Calculated properties

According to HSE06, ordered CuIn0.5Ga0.5O2 (Pmma) has a calculated E_g of 1.69 eV.

According to LDA, Co3Pt2Si10 (C2/m) has a calculated E_g of 0.00 eV.

According to rev-vdW-DF2, TaVS5 (I4mm) has a calculated E_g of 0.00 eV.

At the HSE06 level, InScO3 (P6_3/mmc) (on the lattice of InGaO3) shows a calculated E_g of 4.63 eV.

At the HSE06@PBE level, InGa2Al3N6 (P3m1) (-2.4% biaxial strain in the (11-20) plane, other dimensions held) shows a calculated E_g of 2.37 eV.

At the PBE level, Hf3Sn3N8 (R-3m) (-2% biaxial strain in the (11-20) plane) shows a calculated E_g of 0.20 eV.

According to GW (G₀W₀@PBE), ordered Ge0.5Si0.5O2 (I-4) has a calculated E_g of 7.70 eV.

At the r2SCAN level, RhCoPtAl3 (P4mm) shows a calculated E_g of 0.00 eV.

According to HSE06, Hf2TiSe6 (P-3m1) has a calculated E_g of 0.64 eV.

At the HSE06 level, ordered AlP0.25Sb0.25As0.5 (I-4) (+2.4% biaxial strain in the (110) plane) shows a calculated E_g of 1.57 eV.

According to HSE06@PBE, Sr2ZnMoO6 (Fm-3m) (at 5 GPa) has a calculated E_g of 4.04 eV. In the lab, Sr2ZnMoO6 (I4/m) at ambient pressure shows a band gap of 2.7 eV (powder, diffuse reflectance).

At the HSEsol level, SnPbSe2 (R-3m) (-3.6% biaxial strain in the (10-10) plane) (remark: doubtful: the step to a band edge, which was taken from another method's bands, may not hold here) shows a calculated E_g of 0.00 eV.